| Crystal | Symmetry | System | Theory | Remark | Volume per atom [Å³ per atom] | measured |
|---|---|---|---|---|---|---|
| NiCoSi2 | P4/mmm, no. 123 | (100) in-plane biaxial strain of -1.2% | GFN1-xTB (tight binding) | - | 12 | - |
| Ca3GeAs | Pm-3m, no. 221 | - | MS2 | - | 33 | - |
| ZnPdTi2 | P4/mmm, no. 123 | - | vdW-DF | - | 16 | - |
| RuCo2O4 | Imma, no. 74 | -1% [010] uniaxial strain | CHGNet 0.3.0 (machine-learned potential) | - | 10 | - |
| B2 ZrRu | Pm-3m | - | CHGNet 0.3.0 (machine-learned potential) | - | 18 | volume 17.16 Å³/atom (diffraction) |
| ordered W0.5Mo0.5N | Pmm2, no. 25 | (100) in-plane biaxial strain of -1% | MACE-MPA-0 (machine-learned potential) | - | 10 | - |
| W6TaTi | Pmmm, no. 47 | - | EAM (force field) | - | 16 | - |
| B2 NbRu | Pm-3m | - | DFT (PBE) | - | 16 | volume 16.14 Å³/atom (diffraction) |
| AuLiO | Fddd, no. 70 | 5 GPa | DFT (PBE) | - | 12 | - |
| Zn2MgO3 | P3m1, no. 156 | - | DFT (PBE) | - | 12 | - |
| MoWS3Se | P3m1, no. 156 | - | GFN1-xTB (tight binding) | doubtful: it relaxed to a cell whose proportions differ from the given one's by over 8% | 18 | - |
| alpha-lithium oxide | - | 4 GPa | DFT (r2SCAN) | - | 8 | Li2O (Fm-3m) at ambient pressure: volume 8.26 Å³/atom (diffraction) |
| Al5InN6 | P3m1, no. 156 | (0001) in-plane biaxial strain of -2.4% | PET-OMAD-S (machine-learned potential) | - | 11 | - |
| GaIn2Sb3 | P3m1, no. 156 | (10-10) in-plane biaxial strain of +4.5% | DFT (PBEsol) | - | 34 | - |
| AlGaInN3 | Cm, no. 8 | - | SevenNet-0 (machine-learned potential) | - | 13 | - |
| GaInLi2O4 | P2/m, no. 10 | - | DFT (PBE) | - | 10 | - |
| 2H-silicon carbide | - | wurtzite-type initial configuration | PBE+D3 | - | 10 | volume 10.34 Å³/atom (diffraction) |
| MnP-type cobalt arsenide | - | - | DFT (PBEsol) | - | 13 | volume 13.52 Å³/atom (diffraction) |
| BaZrFe4P4 | C2/m | - | DFT (PBE) | - | 15 | - |
| WHfO5 | Pm, no. 6 | +1.2% [001] uniaxial strain | DFT (r2SCAN) | - | 14 | - |
| GeTe | P63/mmc | - | PET-OMat-S (machine-learned potential) | - | 34 | GeTe (Fm-3m): volume 27.16 Å³/atom (diffraction) |
| CsMgBr3 (cesium magnesium bromide) | P63/mmc, no. 194 | - | PET-OMat-S (machine-learned potential) | - | 35 | - |
| Tl2ZnZrS4 | C2/m | +2% biaxial strain in the (001) plane | DFT (PBE) | - | 24 | - |
| Hg2Cd2S3Te | P3m1, no. 156 | - | DFT (r2SCAN) | - | 28 | - |
| InB2N3 | Fmm2, no. 42 | - | rVV10 | - | 11 | - |
| 2H-CuInO2 | P63/mmc | -0.8% biaxial strain in the (11-20) plane | DFT (PBE) | - | 14 | unstrained CuInO2 (R-3m): volume 13.60 Å³/atom (diffraction) |
| trigonal tellurium | - | 1 GPa | DFT-LDA | - | 31 | Te (P3121) at ambient pressure: volume 34.00 Å³/atom (diffraction) |
| V (vanadium) | Im-3m, no. 229 | (110) in-plane biaxial strain of +0.5% | EAM (force field) | - | 14 | unstrained V (Im-3m): volume 13.86 Å³/atom (diffraction) |
| GeSi3C4 | Cm | - | PET-MAD-S 1.6 (machine-learned potential) | - | 11 | - |
| TiSi3C4 | P-4m2, no. 115 | - | DFT (PBEsol) | - | 11 | - |
| VTaCN | P3m1, no. 156 | (10-10) in-plane biaxial strain of +4.5% | PET-OMat-S (machine-learned potential) | - | 11 | - |
| PtTa4C4Sn | P3m1, no. 156 | - | MACE-MPA-0 (machine-learned potential) | - | 16 | - |